DFT results

Task: estimate the r2SCAN+U result for Nb1 O5 Ti2 [Pc].
Answer: heat of formation -3.1 eV atom⁻¹

Task: estimate the r²SCAN result for Sr2MgIn2N4 [C2/m].
Answer: heat of formation -0.6 eV atom⁻¹

Q: What does r2SCAN+U give for La1 Mo3 O12 Sr3 [P-1]?
A: The maximum on-site magnetic moment is 1.56 μB and the magnetic energy difference ΔE = E_other − EFM (lowest-energy other order) is -24 meV per magnetic atom.

Q: What does r2SCAN+rVV10 give for ZrSi2S6 [C2/c]?
A: The magnetic moment per atom is 0.0 μB/atom.

Q: What does r2SCAN+rVV10 give for Al2 Co2 S5 [P-3m1]?
A: The maximum on-site magnetic moment is 2.39 μB and the saturation magnetization is 0.00 T.

Q: What does r²SCAN give for ZrTi2O2 [Cmmm]?
A: The bulk modulus B is 197 GPa.

In experiments on B1 N1 (F-43m), the formation enthalpy is -266.9 kJ/mol (powder, 298.15 K, fluorine bomb calorimetry).
Q: What does GGA-PBEsol give for B1 N1 [F-43m]?
A: The heat of formation is -1.3 eV atom⁻¹.

Q: What does HSE give for LaCu2O4 [C2/c] (remark: the magnetic order is undecided)?
A: The magnetic moment per atom is 0.0 μB/atom.

Task: estimate the r²SCAN result for Ba3Cu2O5 [Pmmn].
Answer: heat of formation -2.1 eV atom⁻¹

Task: estimate the r²SCAN result for Ca1 Mo3 N5 [Pma2] (NSP calculation).
Answer: heat of formation -0.8 eV atom⁻¹

Q: What does r²SCAN give for Ba12 Na2 Ni7 O27 [P321]?
A: The shear modulus G is 48 GPa and the E is 126 GPa.

Q: What does r2SCAN+rVV10 give for FeCN₃H₆S₂ [C2/m]?
A: The crystal density is 1.95 g/cm3, the E_compound − E_competing phases is 8 meV per atom and the cohesive energy is 4.00 eV atom⁻¹.